Simulation summary

Calculations on Ca4BiTe2Br (space group I4/mmm) with TASK yield a calculated band gap of 2.13 eV.
With HSE06, we obtain for InGa₆P₇ (space group I4̄m2) a calculated band gap of 2.24 eV.
With HSE06+D3(BJ), we obtain for HfZrTiTe₆ (space group Cm) (+2% strain along [010], no Poisson relaxation) a calculated band gap of 0.00 eV.
In experiments on CaSi2 (3-layer polytype, R-3m), the band gap is 0 eV (metallic, no gap). Calculations on CaSi2 (space group P42/mnm) with HSE12s yield a calculated band gap of 0.00 eV.